Simulation summary

[DFT-r2SCAN] Cs2ZrBr3I3 in R3m: length of lattice vector a = 8.161 Å, lattice parameter c = 19.66 Å, calculated density = 4.294 g/cm³, mean nearest-neighbour distance = 3.025 Å
[DFT-PBEsol] SnSi3CGe3 in Pmm2: length of lattice vector a = 3.833 Å, b lattice parameter = 7.563 Å, lattice parameter c = 5.409 Å, calculated density = 4.584 g/cm³, mean nearest-neighbour distance = 2.175 Å
[DFT-r2SCAN] ordered In0.75Ga0.25P in Cm, ε_[001] = +1%, uniaxial: length of lattice vector a = 15.20 Å, b lattice parameter = 4.070 Å, lattice parameter c = 7.150 Å, calculated density = 4.574 g/cm³, mean nearest-neighbour distance = 2.466 Å, distance from indium to the closest atom in its first coordination shell = 2.518 Å
[PBE+D3(BJ)] NbW2MoSe8 in Pmm2, -2.4% uniaxial strain along [001]: length of lattice vector a = 3.333 Å, b lattice parameter = 12.66 Å, lattice parameter c = 5.604 Å, calculated density = 8.341 g/cm³, mean nearest-neighbour distance = 2.526 Å, distance from tungsten to the closest atom in its first coordination shell = 2.516 Å
[DFT-PBE] YScN2 in P4/mmm, ε_[110] = +0.8%, uniaxial: length of lattice vector a = 3.358 Å, lattice parameter c = 4.712 Å, calculated density = 5.059 g/cm³, mean nearest-neighbour distance = 2.356 Å, distance from scandium to the closest atom in its first coordination shell = 2.356 Å, longest center-to-vertex distance in the Sc coordination polyhedron = 2.386 Å
[DFT-PBE] ordered Sn0.25Si0.75 in P-4m2: length of lattice vector a = 4.063 Å, lattice parameter c = 5.790 Å, calculated density = 3.527 g/cm³, mean nearest-neighbour distance = 2.455 Å, distance from tin to the closest atom in its first coordination shell = 2.581 Å, longest center-to-vertex distance in the Sn coordination polyhedron = 2.581 Å
[PBE+U] NaNi5F12 in Cmmm: length of lattice vector a = 6.622 Å, b lattice parameter = 6.777 Å, lattice parameter c = 9.393 Å
[DFT-PBE] ordered Sr3Si0.5Ge0.5O in Pmma, (001)-plane biaxial strain: +2.4%: length of lattice vector a = 10.42 Å, b lattice parameter = 7.337 Å, lattice parameter c = 7.113 Å, calculated density = 4.022 g/cm³, mean nearest-neighbour distance = 2.713 Å, distance from germanium to the closest atom in its first coordination shell = 3.171 Å
[DFT-r2SCAN] SiGe2N4 in P21/m, (001)-plane biaxial strain: +1%: length of lattice vector a = 7.956 Å, b lattice parameter = 3.050 Å, lattice parameter c = 7.877 Å, calculated density = 4.603 g/cm³, mean nearest-neighbour distance = 1.780 Å, distance from nitrogen to the closest atom in its first coordination shell = 1.726 Å
[DFT-PBEsol] silicon(IV) selenide in P3121, (0001)-plane biaxial strain: +1%: length of lattice vector a = 6.028 Å, lattice parameter c = 7.179 Å, calculated density = 4.102 g/cm³, mean nearest-neighbour distance = 2.305 Å, distance from selenium to the closest atom in its first coordination shell = 2.305 Å, longest center-to-vertex distance in the Se coordination polyhedron = 2.312 Å; vs measured: unstrained SiSe2 (phase not stated): density 3.665 g/cm³
[DFT-PBE] chalcopyrite silver gallium ditelluride: length of lattice vector a = 6.392 Å, lattice parameter c = 12.32 Å, calculated density = 5.709 g/cm³, mean nearest-neighbour distance = 2.707 Å; vs measured: a = 6.288, c = 11.949 Å (chalcopyrite), density 6.05 g/cm³ (chalcopyrite, X-ray)
[DFT-PBEsol] Sn3Si4C5Ge2 in Cm, (001)-plane biaxial strain: -0.8%: length of lattice vector a = 13.15 Å, b lattice parameter = 3.144 Å, lattice parameter c = 10.11 Å, calculated density = 5.360 g/cm³, mean nearest-neighbour distance = 2.034 Å, distance from carbon to the closest atom in its first coordination shell = 1.827 Å
[DFT-PBEsol] yttrium orthotantalate in P-4m2, at p = 4.5 GPa: length of lattice vector a = 3.534 Å, lattice parameter c = 5.262 Å, calculated density = 8.435 g/cm³, mean nearest-neighbour distance = 2.095 Å, distance from tantalum to the closest atom in its first coordination shell = 2.025 Å, longest center-to-vertex distance in the Ta coordination polyhedron = 2.242 Å; vs measured: YTaO4 (phase not stated) at ambient pressure: density 7.5 g/cm³ (Nb-activated phosphor)
[DFT-PBE] Ta4CoPt6Ge2 in Pbam: length of lattice vector a = 6.424 Å, b lattice parameter = 16.63 Å, lattice parameter c = 3.880 Å
[DFT-PBE] dimolybdenum nitride in R-3m, (0001)-plane biaxial strain: -1.5%: length of lattice vector a = 2.857 Å, lattice parameter c = 15.14 Å, calculated density = 9.585 g/cm³, mean nearest-neighbour distance = 2.143 Å, distance from nitrogen to the closest atom in its first coordination shell = 2.143 Å, longest center-to-vertex distance in the N coordination polyhedron = 2.143 Å; vs measured: unstrained Mo2N (phase not stated): density 9.46 g/cm³
[DFT-r2SCAN] Li7Sn2 in Cmmm, ε_[010] = +1%, uniaxial: length of lattice vector a = 9.746 Å, b lattice parameter = 13.90 Å, lattice parameter c = 4.701 Å, calculated density = 2.983 g/cm³, mean nearest-neighbour distance = 2.737 Å, distance from tin to the closest atom in its first coordination shell = 2.820 Å; vs measured: Li7Sn2 (Cmmm): a = 9.8, b = 13.8, c = 4.75 Å (diffraction, on the paper's own axes); unstrained Li7Sn2 (orthorhombic, Cmmm): density 2.96 g/cm³ (from lattice constants)
[PBE+U] KLi4VO5 in P-1: length of lattice vector a = 5.601 Å, b lattice parameter = 5.872 Å, lattice parameter c = 8.308 Å
[DFT-PBE] NiCuAl2 in P4/mmm, (110)-plane biaxial strain: -4.5%: length of lattice vector a = 2.897 Å, lattice parameter c = 5.707 Å, calculated density = 6.129 g/cm³, mean nearest-neighbour distance = 2.414 Å, distance from copper to the closest atom in its first coordination shell = 2.464 Å, longest center-to-vertex distance in the Cu coordination polyhedron = 2.897 Å
[DFT-PBE] ordered Si2.5Ge0.5C2 in I-4, (001)-plane biaxial strain: +1%: length of lattice vector a = 7.345 Å, lattice parameter c = 4.594 Å, calculated density = 3.499 g/cm³, mean nearest-neighbour distance = 1.970 Å, distance from germanium to the closest atom in its first coordination shell = 2.277 Å, longest center-to-vertex distance in the Ge coordination polyhedron = 2.277 Å
[DFT-PBEsol] ordered Mg0.2Zn0.8O in R3m, (0001)-plane biaxial strain: +1%: length of lattice vector a = 3.255 Å, lattice parameter c = 39.00 Å, calculated density = 5.093 g/cm³, mean nearest-neighbour distance = 1.975 Å, distance from zinc to the closest atom in its first coordination shell = 1.972 Å, longest center-to-vertex distance in the Zn coordination polyhedron = 1.986 Å
[DFT-r2SCAN] AuSn8Sb in C222, at p = 4 GPa: length of lattice vector a = 6.368 Å, b lattice parameter = 12.17 Å, lattice parameter c = 6.657 Å, calculated density = 8.169 g/cm³, mean nearest-neighbour distance = 2.889 Å, distance from antimony to the closest atom in its first coordination shell = 3.070 Å
[PBE+D3(BJ)] HfSnS2Se2 in Pm, at p = 4 GPa: length of lattice vector a = 5.601 Å, b lattice parameter = 3.641 Å, lattice parameter c = 6.392 Å, calculated density = 6.617 g/cm³, mean nearest-neighbour distance = 2.567 Å, distance from selenium to the closest atom in its first coordination shell = 2.656 Å
[DFT-PBEsol] Ag3AsSe3 in R3c: length of lattice vector a = 11.34 Å, lattice parameter c = 8.391 Å, calculated density = 6.778 g/cm³, mean nearest-neighbour distance = 2.493 Å, distance from selenium to the closest atom in its first coordination shell = 2.453 Å, longest center-to-vertex distance in the Se coordination polyhedron = 2.734 Å; vs measured: a = 11.299, c = 8.759 Å (diffraction)
[DFT-PBEsol] Hf2Zr3Ti2N7 in C2/m, ε_[001] = -1%, uniaxial: length of lattice vector a = 10.48 Å, b lattice parameter = 3.154 Å, lattice parameter c = 9.342 Å, calculated density = 8.913 g/cm³, mean nearest-neighbour distance = 2.168 Å, distance from zirconium to the closest atom in its first coordination shell = 2.238 Å
[PBE+U] Mn2CrVO6 in P21/m: length of lattice vector a = 5.184 Å, b lattice parameter = 7.492 Å, lattice parameter c = 5.335 Å, angle β between the conventional lattice vectors a and c = 90.50 degrees
[DFT-PBEsol] ordered Mg0.5Zn0.5O in R-3m, ε_[0001] = -1%, uniaxial: length of lattice vector a = 3.014 Å, lattice parameter c = 14.47 Å, calculated density = 5.323 g/cm³, mean nearest-neighbour distance = 2.108 Å, distance from oxygen to the closest atom in its first coordination shell = 2.098 Å, longest center-to-vertex distance in the O coordination polyhedron = 2.137 Å
[DFT-PBEsol] FeCoPdCu in Pmmm, -1.5% biaxial strain in the (001) plane: length of lattice vector a = 3.431 Å, b lattice parameter = 3.585 Å, lattice parameter c = 3.872 Å, calculated density = 9.931 g/cm³, mean nearest-neighbour distance = 2.481 Å, distance from palladium to the closest atom in its first coordination shell = 2.481 Å
[PBE+D3(BJ)] LiH2N in I-4: length of lattice vector a = 4.853 Å, lattice parameter c = 10.11 Å, calculated density = 1.282 g/cm³, mean nearest-neighbour distance = 1.284 Å, shortest interatomic distance involving Li = 2.022 Å; vs measured: a = 5.016, c = 10.22 Å (tetragonal), density 1.18 g/cm³ (given as specific gravity)
[PBE+D3(BJ)] platinum disulphide in P-3m1, (0001)-plane biaxial strain: +0.8%: length of lattice vector a = 3.613 Å, lattice parameter c = 4.603 Å, calculated density = 8.274 g/cm³, mean nearest-neighbour distance = 2.401 Å, distance from platinum to the closest atom in its first coordination shell = 2.401 Å, longest center-to-vertex distance in the Pt coordination polyhedron = 2.401 Å; vs measured: unstrained PtS2 (Cd(OH)2 type, P-3m1): a = 3.543, c = 5.039 Å (293 K, X-ray powder diffraction); unstrained PtS2 (P-3m1): density 7.85 g/cm³ (300 K)
[DFT-PBE] SmVB4 in Pbam: length of lattice vector a = 6.063 Å, b lattice parameter = 11.74 Å, lattice parameter c = 3.515 Å
[DFT-r2SCAN] Pt3PdGeSi3 in Pm: length of lattice vector a = 5.660 Å, b lattice parameter = 3.599 Å, lattice parameter c = 6.041 Å, calculated density = 11.45 g/cm³, mean nearest-neighbour distance = 2.430 Å, angle β between the conventional lattice vectors a and c = 90.11 degrees
[DFT-PBEsol] Hf2TiVN4 in Cmmm, (001)-plane biaxial strain: +2%: length of lattice vector a = 6.275 Å, b lattice parameter = 8.869 Å, lattice parameter c = 3.046 Å, calculated density = 10.03 g/cm³, mean nearest-neighbour distance = 2.186 Å, distance from hafnium to the closest atom in its first coordination shell = 2.187 Å